compound, symmetry, case, functional, remark, result, observed
SnAu₃Sb₂, I4/mmm, "substitutional Mg on the Sn site, site fraction 1/5", PET-OMAD-S (machine-learned potential), -, substitution energy -0.51 eV, -
AsNbO₄, P2₁, -, HSE06 hybrid DFT, -, lattice constant a 5.781 Å; b 5.530 Å; lattice parameter c 7.013 Å, -
ordered W₀.₂₅Mo₀.₇₅SeTe, -, "neutral Mo on the Se site (site 3 of 4) in a sheet, 72 atoms per supercell", DFT-LDA, -, net spin magnetic moment per cell 2 μ_B; maximum local spin moment 1.436 μ_B, -
Sn₃TeSe₃, P2₁/m, "neutral Se on the Sn site (next to 4 Se and 2 Te), 28 atoms per supercell", rev-vdW-DF2, -, N(E) within ~0.4 eV of E_F 0.409 states/eV per atom, -
GaIr₄Y₄, C2/m, -, DFT-LDA, -, N(E) within ~0.4 eV of E_F 0.586 states/eV per atom, -
ZnNiPtHf, I4̄m2, "substitutional Zr on the Hf site, site fraction 1/8", optPBE-vdW, -, N(E) within ~0.4 eV of E_F 0.515 states/eV per atom, -
GaAgTe₂, I4̄2d, "substitutional Al on the Ag site, site fraction 1/8", r²SCAN+rVV10, doubtful, substitution energy 1.32 eV, -
Ir₃Ru₃V₂, P6̄m2, "neutral vacant Ru site, supercell size: 24 atoms, reference: pure elements", HSE06 hybrid DFT, doubtful: it includes the strain energy of another functional's geometry, E_form 2.50 eV, -
Au, Fm3̄m, -, MACE-MPA-0 (machine-learned potential), -, compression modulus 135 GPa, "bulk modulus = 172.5 GPa (single crystal, 300 K, ultrasonic pulse-echo)"
NaPSe₃(010), C2/m, 15.3 Å thin film, optB88-vdW, -, IP 4.54 eV, -
RbLi2AcBi2, P-3m1, "(11-20) surface, 4.9 Å film", HSE06 hybrid DFT, -, computed energy gap 1.15 eV, -
LiP, P2₁/c, "substitutional Mg on the Li site (9-fold site), site fraction 1/32", PET-OMat-S+D3(BJ) (machine-learned potential), -, substitution energy 0.62 eV, -